C2H8B2F6LiNO (Cmcm): calculated and measured properties

Volume. Measurements give 9.37 Å³/atom (100 K, diffraction). Calculations give 8.98 Å³/atom with r²SCAN+rVV10.